Simulation summary

Calculations on Mn3MoO6 in R-3, no. 148 with r2SCAN+rVV10 yield a largest spin moment on one atom of 4.400 μB and a median energy of the optical transitions of 0.957 eV.

Calculations on HfTa2TiO8 in P2/m (at 5 GPa) with HSE06 yield a largest spin moment on one atom of 0.905 μB.

Calculations on Fe2RuNi2Cu in C2, no. 5 (moments aligned in the same direction) with LDA yield a largest spin moment on one atom of 1.977 μB.

Calculations on RbNiVO4 in Pnma with r²SCAN yield a largest spin moment on one atom of 1.620 μB.

With SOGGA, we obtain for Na6Fe2O5 in Cm, no. 8 a largest spin moment on one atom of 3.264 μB.

Calculations on ErAgTe2 in P-421m with N12-SX yield a largest spin moment on one atom of 2.983 μB.

Calculations on EuSrTi2O6 in I-42m, no. 121 (pressure: 2 GPa) with HSE12s yield a largest spin moment on one atom of 6.714 μB.

With GGA-PBEsol, we obtain for EuAgTeF in P4/nmm, no. 129 (uniaxially strained by -3% along [110]) a largest spin moment on one atom of 6.632 μB, an energy relative to the unstrained cell of 4.183 meV/atom and a uniaxial stress, positive in tension of -2.111 GPa.

With HSE06, we obtain for LaFeO3 in P4mm, no. 99 a largest spin moment on one atom of 4.075 μB and a median energy of the optical transitions of 8.554 eV. When LaFeO3 (Pnma) is measured, the ordered moment is 4.6 μB (for Fe).

With LDA, we obtain for calcite-type FeBO3 (uniaxially strained by -2% along [0001]) a largest spin moment on one atom of 3.998 μB. Experiment gives unstrained FeBO3 (R-3c) an ordered moment of 4.7 μB (for Fe, at 77 K).

With HSE06, we obtain for GdS2 in P2_1/c, no. 14 a largest spin moment on one atom of 6.865 μB.

Calculations on CaMnSb2 in P4/nmm, no. 129 (+1.5% biaxial strain parallel to (001)) with Hartree-Fock yield a largest spin moment on one atom of 4.723 μB.

Calculations on MgVF6 in I4/mmm, no. 139 with MVS yield a largest spin moment on one atom of 1.000 μB.

With optB88-vdW+U, we obtain for C14H22CuN4 in P-1, no. 2 (pressure: 1 GPa) a largest spin moment on one atom of 0.584 μB.

Calculations on GdSH in P4/nmm, no. 129 with WC yield a largest spin moment on one atom of 6.946 μB.

With HSE06, we obtain for KMnOSe in P4/nmm, no. 129 (remark: not the ground state) a largest spin moment on one atom of 4.266 μB.

Calculations on Cu2FeSiS4 in Pmn21 (spins up-up-down-down) with HSE06 yield a largest spin moment on one atom of 3.444 μB. In experiments on Cu2FeSiS4 (Pmn21), the ordered moment is 2.9 μB (for Fe, 2 K, neutron powder diffraction).

Calculations on BaSrCo4O8 in P-3, no. 147 (uniaxially strained by +3% along [0001]) with r²SCAN yield a largest spin moment on one atom of 2.545 μB.

Calculations on Sc5MnPd4 in P4/mmm, no. 123 (ferromagnetic order) with MS0 (remark: doubtful) yield a largest spin moment on one atom of 2.818 μB.

Calculations on UWB4 in Cmmm, no. 65 (+3% biaxial strain parallel to (001)) with r²SCAN (remark: doubtful) yield a largest spin moment on one atom of 1.885 μB, an energy relative to the unstrained cell of 26.68 meV/atom and a mean in-plane stress, positive in tension of 13.03 GPa.

With r²SCAN, we obtain for U2RuGa8 in P4/mmm (+0.8% uniaxial strain along [001]) (remark: not the ground state; doubtful) a largest spin moment on one atom of 2.292 μB, an energy relative to the unstrained cell of 0.452 meV/atom and a uniaxial stress, positive in tension of 1.095 GPa.

With GGA-PBEsol, we obtain for Mg6MnO8 in Fm-3m, no. 225 (uniaxially strained by +1% along [001]) a largest spin moment on one atom of 2.751 μB, a magnetocrystalline anisotropy (positive for an easy axis) of 0.000 meV/atom, a magnetocrystalline anisotropy per volume (positive for an easy axis) of 0.000 MJ/m³, an energy relative to the unstrained cell of 0.602 meV/atom and a uniaxial stress, positive in tension of 2.235 GPa.

Calculations on VHfTaO6 in P4_2nm, no. 102 with r²SCAN yield a largest spin moment on one atom of 1.826 μB.

With PBEsol+SOC, we obtain for Li4Co7O16 in P2_1, no. 4 a largest spin moment on one atom of 2.623 μB and a largest orbital moment on one atom, in size of 0.096 μB.

Calculations on SmAsO4 in I4_1/a, no. 88 (-0.8% biaxial strain parallel to (001)) with r²SCAN yield a largest spin moment on one atom of 4.930 μB, an energy relative to the unstrained cell of 1.393 meV/atom and a mean in-plane stress, positive in tension of -2.293 GPa.

With HSEsol, we obtain for rutile VO2 in P4_2/mnm, no. 136 a largest spin moment on one atom of 1.024 μB.

Calculations on Ba2VO3H in Immm, no. 71 with r²SCAN yield a largest spin moment on one atom of 1.490 μB.

With HISS, we obtain for ZrCrSb in Pnma, no. 62 a largest spin moment on one atom of 3.937 μB.

With r²SCAN, we obtain for CuWO3F2 in P2_1/m, no. 11 a largest spin moment on one atom of 0.742 μB.

Calculations on CrPt2In in P4/mmm, no. 123 (-2.4% biaxial strain parallel to (001)) with HSE06 (remark: doubtful: the run may have ended in a false, metastable or unconverged electronic or spin state) yield a largest spin moment on one atom of 3.785 μB.

With PBEsol+SOC, we obtain for FeI3 in P-31m, no. 162 a largest spin moment on one atom of 3.456 μB and a largest orbital moment on one atom, in size of 0.150 μB.

Calculations on Cr6Fe8Ni8As7 in I-42m, no. 121 with GGA-PBE yield a largest spin moment on one atom of 3.070 μB.